As$_{3}$GaIn$_{3}$Sb (Amm2, No. 38)
functional: DFT-LDA
remark: without LO-TO splitting
highest phonon wavenumber at q = 0 (without LO–TO splitting): 237 cm⁻¹

LaBrClI (Pm), +1.12% shear strain between [100] and [010]
functional: SevenNet-l3i5 (machine-learned potential)
remark: without LO-TO splitting
highest phonon wavenumber at q = 0 (without LO–TO splitting): 195 cm⁻¹

rhombohedral Al$_{4}$C$_{3}$ (R$\bar{3}$m, No. 166), shear strain of +1.8% between the [0001] and [11$\bar{2}$0] directions
functional: GGA-PBEsol
remark: without LO-TO splitting
highest phonon wavenumber at q = 0 (without LO–TO splitting): 857 cm⁻¹
experimental value: unstrained Al4C3 (R-3m): highest zone-centre phonon = 864.4 cm⁻¹ (powder, Raman)

CdN$_{4}$Zr$_{3}$ (I4/mmm, No. 139)
functional: GGA-PBEsol
remark: without LO-TO splitting
highest phonon wavenumber at q = 0 (without LO–TO splitting): 517 cm⁻¹

rhombohedral S$_{2}$W, shear strain of +1.2% between the [11$\bar{2}$0] and [1$\bar{1}$00] directions
functional: rVV10
remark: without LO-TO splitting
highest phonon wavenumber at q = 0 (without LO–TO splitting): 412 cm⁻¹
experimental value: unstrained S2W (P63/mmc): highest zone-centre phonon = 438.3 cm⁻¹ (powder, 300 K, infrared reflectance)

Cu$_{2}$GaInS$_{4}$ (I$\bar{4}$, No. 82), shear strain of +3.6% between the [001] and [110] directions
functional: r²SCAN
remark: without LO-TO splitting
highest phonon wavenumber at q = 0 (without LO–TO splitting): 343 cm⁻¹

AlGa$_{3}$P$_{2}$Sb$_{2}$ (Cmm2, No. 35)
functional: r²SCAN
remark: without LO-TO splitting
highest phonon wavenumber at q = 0 (without LO–TO splitting): 389 cm⁻¹

CuOSc$_{2}$ (R3m, No. 160), (0001) in-plane biaxial strain of -3%
functional: HSE
remark: without LO-TO splitting
highest phonon wavenumber at q = 0 (without LO–TO splitting): 391 cm⁻¹

Be$_{4}$CdTe$_{5}$ (I$\bar{4}$m2, No. 119)
functional: HSE
remark: without LO-TO splitting
highest phonon wavenumber at q = 0 (without LO–TO splitting): 522 cm⁻¹

AlPt$_{3}$Zn$_{2}$ (Cmmm, No. 65)
functional: GGA-PBEsol
remark: without LO-TO splitting
highest phonon wavenumber at q = 0 (without LO–TO splitting): 338 cm⁻¹

SnAgGe (F-43m), on the lattice of SnPtGe
functional: DFT-LDA
remark: without LO-TO splitting
highest phonon wavenumber at q = 0 (without LO–TO splitting): 169 cm⁻¹

Ba$_{3}$Mn$_{2}$O$_{5}$ (Immm, No. 71)
functional: CHGNet 0.3.0 (machine-learned potential)
remark: not the ground state; doubtful: it relaxed to a cell whose proportions differ from the given one's by over 8%; without LO-TO splitting
highest phonon wavenumber at q = 0 (without LO–TO splitting): 437 cm⁻¹

Al$_{5}$NbRh$_{4}$ (P4/mmm, No. 123)
functional: MACE-MPA-0 (machine-learned potential)
remark: without LO-TO splitting
highest phonon wavenumber at q = 0 (without LO–TO splitting): 362 cm⁻¹

IrRuSnTi (I$\bar{4}$m2, No. 119)
functional: HSE
remark: without LO-TO splitting
highest phonon wavenumber at q = 0 (without LO–TO splitting): 254 cm⁻¹

chalcopyrite BCuSe$_{2}$, uniaxial strain ε = -1.5% along [001]
functional: r²SCAN
remark: without LO-TO splitting
highest phonon wavenumber at q = 0 (without LO–TO splitting): 586 cm⁻¹

Ga$_{2}$PtRh$_{3}$ (P2/m, No. 10), +3% biaxial strain in (001), no Poisson relaxation
functional: GGA-PBEsol
remark: without LO-TO splitting
highest phonon wavenumber at q = 0 (without LO–TO splitting): 223 cm⁻¹

gamma-AlTi, uniaxial strain ε = -3% along [001]
functional: EAM (force field)
remark: without LO-TO splitting
highest phonon wavenumber at q = 0 (without LO–TO splitting): 432 cm⁻¹

white tin (Sn), uniaxial strain ε = +0.5% along [100]
functional: HSE
remark: without LO-TO splitting
highest phonon wavenumber at q = 0 (without LO–TO splitting): 126 cm⁻¹
experimental value: unstrained Sn (beta-Sn, body-centred tetragonal, I41/amd): highest zone-centre phonon = 125.1 cm⁻¹ (300 K, Raman scattering)

TaTe$_{2}$ (R3m, No. 160)
functional: r2SCAN+rVV10
remark: without LO-TO splitting
highest phonon wavenumber at q = 0 (without LO–TO splitting): 199 cm⁻¹

CaF$_{6}$Si (R$\bar{3}$, No. 148)
functional: r²SCAN
remark: without LO-TO splitting
highest phonon wavenumber at q = 0 (without LO–TO splitting): 714 cm⁻¹

Lu$_{4}$O (Pm$\bar{3}$m, No. 221)
functional: GGA-PBEsol
remark: without LO-TO splitting
highest phonon wavenumber at q = 0 (without LO–TO splitting): 295 cm⁻¹

Cl$_{4}$HgPbTl$_{2}$ (C2/m, No. 12)
functional: GGA-PBEsol
remark: without LO-TO splitting
highest phonon wavenumber at q = 0 (without LO–TO splitting): 196 cm⁻¹

GaBAs2 (R3m), at 5 GPa
functional: HSE
remark: without LO-TO splitting
highest phonon wavenumber at q = 0 (without LO–TO splitting): 689 cm⁻¹

AlCoLiV (F$\bar{4}$3m, No. 216)
functional: GGA-PBEsol
remark: without LO-TO splitting
highest phonon wavenumber at q = 0 (without LO–TO splitting): 532 cm⁻¹